We ran DFT-PBEsol on orthorhombic WIrO4 in Cmmm ((100) plane strained biaxially by +0.5%) and found that its atomic volume is 11.1 Å³/atom.

When AlNb2Mo in Fm-3m is calculated with DFT-PBEsol, the atomic volume is 16.4 Å³/atom.

We ran r2SCAN+D3(BJ) on hexagonal WMo3Se8 in P-6m2 and found that its atomic volume is 20.5 Å³/atom.

We ran DFT (r2SCAN) on tetragonal Hf8NiPd in P4/mmm (+1% strain applied along the [110] axis) and found that its atomic volume is 20.1 Å³/atom.

We ran DFT (r2SCAN) on tetragonal Pd2AuTl in P42/mmc and found that its atomic volume is 17.4 Å³/atom.

We ran HSE06+D3(BJ) on triclinic C8H6O4 in P-1 (under 1 GPa pressure) and found that its atomic volume is 8.9 Å³/atom. As measured, C8H6O4 (P-1) at ambient pressure has a volume of 9.85 Å³/atom (298 K, diffraction).

When tetragonal NbMoPt6 in P4/mmm ((001) plane strained biaxially by -1.5%) is calculated with DFT-PBEsol, the atomic volume is 15.1 Å³/atom.

When monoclinic Ni2CuAl5 in P2 is calculated with DFT-PBEsol, the atomic volume is 13.2 Å³/atom.

When Lu2Cu2S5 in P42/m is calculated with DFT-PBEsol, the atomic volume is 18.8 Å³/atom.

We ran r2SCAN+rVV10 on monoclinic MoPt2Se5Te in Cm and found that its atomic volume is 23.2 Å³/atom.

We ran DFT-PBEsol on monoclinic In8AlGaP6Sb4 in C2 and found that its atomic volume is 27.7 Å³/atom.

We ran SevenNet-l3i5 (machine-learned potential) on hexagonal Zr4SnC2Se in P-6m2 and found that its atomic volume is 17.5 Å³/atom.

We ran DFT-PBEsol on orthorhombic MnFeCo3Ni3 in Cmmm and found that its atomic volume is 10.6 Å³/atom.

We ran DFT (r2SCAN) on tetragonal HfFeRhIn in P4/nmm and found that its atomic volume is 15.6 Å³/atom.

We ran HISS on Cu3Mo13 in Amm2 and found that its atomic volume is 14.8 Å³/atom.

When 14H-carborundum is calculated with PET-OMat-S (machine-learned potential), the atomic volume is 10.5 Å³/atom. As measured, SiC (P3m1) has a volume of 10.35 Å³/atom (diffraction).

When tetragonal Ca4Zr3O10 in I4/mmm (under 4 GPa pressure) is calculated with hybrid DFT (HSE06), the atomic volume is 13.7 Å³/atom.

When Rb2TeCl4Br2 in I4/mmm is calculated with optB88-vdW, the atomic volume is 31.5 Å³/atom.

We ran rVV10 on triclinic C6H4S4 in P-1 (under 1.5 GPa pressure) and found that its atomic volume is 13.0 Å³/atom. Experimentally, C6H4S4 (P-1) at ambient pressure has a volume of 14.46 Å³/atom (100 K, diffraction).

When orthorhombic Hf2Ti2In2AlGa in Pmm2 is calculated with DFT (r2SCAN), the atomic volume is 18.6 Å³/atom.

When La2Al3LuO9 in P3m1 is calculated with BEEF-vdW, the atomic volume is 12.5 Å³/atom.

When tetragonal NpCuAsO in P4/nmm is calculated with DFT (LDA), the atomic volume is 14.5 Å³/atom.

We ran DFT-PBEsol on UPtSb in P63/mmc (remark: doubtful: this method may have relaxed the cell to another structure than the given one) and found that its atomic volume is 19.8 Å³/atom.

We ran DFT (r2SCAN) on orthorhombic Nb5Cr in Cmmm ((001) plane strained biaxially by +2%) and found that its atomic volume is 17.2 Å³/atom.